DFT results

Compound & Space group & Case & Theory & Remark & Result & measured \\
\hline
V$_{2}$ClF$_{5}$ & C2/m, monoclinic & - & r2SCAN+rVV10 & - & theoretical density 3.21 g/cc; E$_{coh}$ per atom 4.93 eV per atom & - \\
Mg$_{2}$Cu$_{2}$BeSi & Ama2, orthorhombic & - & DFT (r2SCAN) & - & volume 13.4 Å³/atom & - \\
Ti$_{5}$VSb$_{2}$ & P-4m2, tetragonal & pair: Ti V & PET-OMATPES, in a cluster expansion on structures that the potential relaxed and DFT didn't & - & anti-site defect concentration at T = 1000 K (MLIP-trained CE) 83.3 %; cluster-expansion ordering energy based on a machine-learned interatomic potential -2 meV per atom & - \\
Li$_{3}$Ni$_{2}$RuO$_{6}$ & C2/m, monoclinic & - & DFT (r2SCAN) & the magnetic order is undecided & net magnetic moment μ 0.00 Bohr magnetons per atom & - \\
Ni7Si2P10 & C2/m & - & DFT-PBE & - & net magnetic moment μ 0.00 Bohr magnetons per atom & - \\
Tl$_{2}$Hg$_{3}$O$_{4}$ & C2/c, monoclinic & - & hybrid DFT (HSE06) & - & calculated smallest valence-to-conduction band separation at the same k-point 1.81 eV & - \\
NaNbCl$_{6}$ & R3, rhombohedral & - & r2SCAN+rVV10 & - & volume 26.3 Å³/atom & NaNbCl6 (P21/c): volume 26.04 Å³/atom (diffraction) \\
TaCo$_{3}$H & P6$_{3}$/mmc, hexagonal & - & DFT (r2SCAN) & - & volume 9.9 Å³/atom & - \\
Ruddlesden-Popper Sr$_{3}$Mn$_{2}$O$_{7}$ & - & - & r2SCAN+U & - & calculated smallest valence-to-conduction band separation at the same k-point 1.06 eV & - \\
Rb2TcBr6 & Fm-3m & - & r2SCAN+rVV10 & - & enthalpy of formation -1.31 eV per atom & - \\
Sr2La2Fe4O11 & Amm2 & - & DFT (r2SCAN) & - & theoretical density 5.92 g/cc; energy relative to competing phases 27 meV per atom; E$_{coh}$ per atom 5.80 eV per atom & - \\
AgTaO$_{3}$ & R-3c, rhombohedral & - & DFT (r2SCAN) & - & theoretical density 9.23 g/cc; energy relative to competing phases -1 meV per atom; E$_{coh}$ per atom 6.07 eV per atom & AgTaO3 (perovskite type): density 9.244 g/cm³ (X-ray cell volume) \\
U2BN & P21/m & - & DFT (r2SCAN) & - & theoretical density 14.64 g/cc; energy relative to competing phases 212 meV per atom; E$_{coh}$ per atom 6.25 eV per atom; Fermi-level density of states 0.97 per eV per atom & - \\
orthorhombic lanthanum chromite & Pnma, no. 62 & - & DFT-PBE & - & theoretical density 6.66 g/cc; energy relative to competing phases -77 meV per atom; E$_{coh}$ per atom 6.32 eV per atom & density 6770 kg/m³ (298 K, from lattice constants) \\
AgNO$_{2}$ & Imm2, orthorhombic & - & r2SCAN+rVV10 & - & enthalpy of formation -0.18 eV per atom & formation enthalpy -0.1168 eV/atom (298 K) \\
MnO$_{2}$ & Pa-3, cubic & - & r2SCAN+U & - & net magnetic moment μ 0.00 Bohr magnetons per atom & - \\